Computed values

SnWO₅ (space group I4mm) by PBE -> volume 19.1 Å³/atom
SnO, sheet, -0.5% uniaxial strain along a shortest lattice vector by WC -> electron affinity 2.30 eV
ordered PbS₀.₂Te₀.₈ (space group I4/mmm), P = 0.5 GPa by PBE -> mean electron mass 0.19 m_e
CuAl (space group Pm3̄m) by LDA -> density of states within about 0.2 eV of the Fermi level 0.300 states/eV per atom, mean Fermi velocity 9.152 10⁵ m/s
GeSi2 (space group Imma), at 3 GPa by PET-OMat-S (machine-learned potential) (remark: without LO-TO splitting) -> top optical phonon 508 cm-1
SnGeO2 (space group P4/nmm), +3% biaxial strain in the (001) plane by r2SCAN+rVV10 -> lowest optical phonon at the zone centre (negative if imaginary) -128.9 cm⁻¹
A-type gadolinium(III) oxide by HSE03 -> theoretical band gap 5.22 eV; vs expt.: Gd2O3 (Ia-3): band gap = 5.3 eV (approximate)
AuLuSSe (space group R3m) by SevenNet-l3i5 (machine-learned potential) -> lowest optical phonon at the zone centre (negative if imaginary) 48.96 cm⁻¹
Ge₂MoCrTe₆, two-dimensional (2D) nanosheet by PBEsol -> work function 4.92 eV
ordered Sc₀.₅In₀.₅N (space group R3̄m) by PET-MAD-S 1.6 (machine-learned potential) -> elastic constant C44 90.15 GPa, Poisson's ratio (Hill average) 0.253, longitudinal speed of sound in a polycrystal 7.275 km/s, transverse speed of sound in a polycrystal 4.182 km/s, elastic Debye temperature 605.7 K
CoSn (space group Pm3̄m) by LDA -> net moment 0.20 μB/atom
MnFe₇ (space group P2/m) by MEAM (force field) -> bulk modulus 166 GPa
Au4CuIn2Sn (space group Pmm2), at 16 GPa by r2SCAN -> density of states within about 0.2 eV of the Fermi level 0.291 states/eV per atom
β-cobalt aluminide by PBE -> density of states within about 0.2 eV of the Fermi level 0.430 states/eV per atom, mean Fermi velocity 2.836 10⁵ m/s
BaSnO₂S (space group P4/mmm) by MACE-MPA-0 (machine-learned potential) (remark: without LO-TO splitting) -> top optical phonon 365 cm-1
In₄BAs₂Sb₃ (space group R3m) by PBE -> theoretical band gap 0.00 eV
TaVO₅ (space group Cmcm) by PET-OMat-S (machine-learned potential) -> volume 16.7 Å³/atom; vs expt.: TaVO5 (Pnma): volume = 16.19 Å³/atom (diffraction)
CsNiW₂O₈ (space group P3̄m1) by PBE+U -> theoretical gap between filled and empty bands at the mesh's k-points, which can be wider than the band gap (0 if under 0.1 eV) 0.00 eV
SnGeSb₂Se₅ (space group R3m) by rev-vdW-DF2 -> density 5.706 g/cm³, mean distance to the nearest neighbour 2.796 Å, lattice constant a 4.045 Å, lattice constant c 51.12 Å, mean distance from the Se site to its first shell of neighbours 2.889 Å
LiZnAsO₄ (space group I4̄) by PET-OMat-S (machine-learned potential) -> shear modulus (Hill average) 22.84 GPa, Young's modulus (Hill average) 60.11 GPa, elastic constant C11 73.39 GPa, elastic constant C12 35.85 GPa, elastic constant C13 49.95 GPa, elastic constant C33 75.16 GPa
WNBr, two-dimensional (2D) nanosheet by r2SCAN -> density of states within about 0.2 eV of the Fermi level 0.541 states/eV per atom
RuAl₂ (space group P3̄m1) by r2SCAN -> energy of formation -0.32 eV/atom
Mn₂FePtNi₁₂ (space group Pmmm) by MACE-MPA-0 (machine-learned potential) -> bulk modulus 194 GPa
K6ZnSe4 (space group P63mc), at 0.5 GPa by PBE -> mean electron mass 0.28 m_e
ScPS₄ (scandium thiophosphate) (space group I4̄) by LDA -> density 2.751 g/cm³, mean distance to the nearest neighbour 2.123 Å, lattice constant a 5.872 Å, lattice constant c 7.147 Å, mean distance from the Sc site to its 4 nearest neighbours 2.503 Å
GaS (gallium(II) sulfide) (space group R3m), uniaxial strain ∥ [0001]: +2.4% by PBE -> hole mass (harmonic mean over directions) 0.459 m_e
YLuO₃ (space group R3̄c) by SevenNet-0 (machine-learned potential) (remark: without LO-TO splitting) -> top optical phonon 626 cm-1
NaLiTe2 (space group P63/mmc) by LDA -> energy of formation -0.70 eV/atom
Hf₃Ge₃N₈ (space group P6̄) by HSE06@PBE -> theoretical smallest direct gap 2.911 eV
Sn3SiC4 (space group Amm2), Ima2 order by PBE -> density 6.051 g/cm³, mean distance to the nearest neighbour 2.042 Å, lattice constant a 3.469 Å, lattice constant b 6.948 Å, lattice constant c 9.842 Å
C40 CrSi2 (space group P6222), at 3 GPa by optB88-vdW -> lowest optical phonon at the zone centre (negative if imaginary) 210.5 cm⁻¹
SrIn₂As₂ (space group P6₃/mmc), -3.6% uniaxial deformation along [112̄0], cell otherwise fixed by HSE06 -> theoretical band gap 0.51 eV